Computed values

MACE-MPA-0 (machine-learned potential) predicts that Zr2HfSe6 (space group P-3m1) has a volume of 23.6 Å³ per atom.
vdW-DF2 predicts that Pd3SrB (space group Imma) has a volume of 20.2 Å³ per atom.
PET-MAD-S 1.6 (machine-learned potential) gives Ir4La2GeSi3 (space group P-4m2) a volume of 17.8 Å³ per atom.
PET-OMat-S (machine-learned potential) predicts that PbCaBa (space group Pnma) (under 4 GPa) has a volume of 34.9 Å³ per atom.
SevenNet-l3i5 (machine-learned potential) predicts that PdUSb2 (space group P4/nmm) (under biaxial strain of +1% in the (001) plane) has a volume of 23.2 Å³ per atom.
mBEEF predicts that Hf2PtNiSi2 (space group R3m) has a volume of 16.8 Å³ per atom.
DFT (r2SCAN) predicts that Ir6Hf3ScY2 (space group Immm) has a volume of 18.0 Å³ per atom.
DFT (r2SCAN) predicts that ordered Cd0.125Zn0.875O (space group P3m1) (under biaxial strain of -1% in the (11-20) plane) has a volume of 12.3 Å³ per atom.
DFT (PBEsol) predicts that Ti2RuNiBi2 (space group I-42d) has a volume of 19.0 Å³ per atom.
DFT (PBEsol) predicts that YLa3Ca2O8 (space group Amm2) has a volume of 15.5 Å³ per atom.
PET-MAD-S 1.6+D3(BJ) (machine-learned potential) predicts that C14H16Cl2N2O6 (space group P-1) (-1.2% biaxial strain in the (100) plane) has a volume of 9.4 Å³ per atom. Measurements on unstrained C14H16Cl2N2O6 (P-1) find a volume of 9.91 Å³/atom (180 K, diffraction).
DFT (r2SCAN) predicts that ZnHf8 (space group I4/mmm) has a volume of 21.3 Å³ per atom.
PET-OMAD-S+D3(BJ) (machine-learned potential) gives ordered InTe0.5Se0.5 (space group P-3m1) a volume of 30.1 Å³ per atom.
DFT (PBEsol) predicts that Zn2PN3 (space group Cmc21) (-1.2% [100] uniaxial strain) has a volume of 10.3 Å³ per atom.
r2SCAN+rVV10 predicts that Ni2PdLu3 (space group P4/mmm) has a volume of 18.1 Å³ per atom.
PET-OMat-S (machine-learned potential) gives Ag3Au2Y3 (space group P-62m) a volume of 23.0 Å³ per atom.
DFT (PBEsol) gives CrB-type niobium monoboride (space group Cmcm) (under biaxial strain of +2.25% in the (001) plane) a volume of 11.6 Å³ per atom. As measured, unstrained NbB (Cmcm) has a volume of 11.39 Å³/atom (diffraction).
rVV10 gives PtTiS2Se2 (space group P-3m1) (under biaxial strain of -2.25% in the (11-20) plane) a volume of 20.5 Å³ per atom.
DFT (r2SCAN) predicts that Au2YMg (space group P4/mmm) has a volume of 20.4 Å³ per atom.
r2SCAN+rVV10 gives cubic VSrO3 (space group Pm-3m) a volume of 11.2 Å³ per atom. Experiment gives it a volume of 11.32 Å³/atom (diffraction).
DFT (PBEsol) gives TiNiSi-type CoMnSi a volume of 11.5 Å³ per atom. In experiments on it, the volume is 12.34 Å³/atom (diffraction).
r2SCAN+rVV10 predicts that MnTl2SiTe4 (space group I-42m) has a volume of 30.8 Å³ per atom.
DFT (LDA) gives Co (space group Fm-3m) a volume of 10.0 Å³ per atom. In experiments on it, the volume is 11.13 Å³/atom (diffraction).
optB88-vdW predicts that CSe2 (carbon diselenide) (space group P-3m1) has a volume of 17.9 Å³ per atom.